Computed values

[r2SCAN+rVV10] sodium hafnate (space group C2/m, no. 12): calculated band gap = 5.46 eV
[r²SCAN] sodium orthophosphate (space group Pnma, no. 62): calculated band gap = 4.93 eV
[HSE06] Rb2PdC2 (space group P-3m1, no. 164): calculated band gap = 2.44 eV [measured: optical gap = 2.77 eV (at the absorption edge's inflection point, at an unstated temperature, by diffuse reflectance, on a powder)]
[r²SCAN] Tl2SrS2 (space group R-3m, no. 166): calculated band gap = 1.91 eV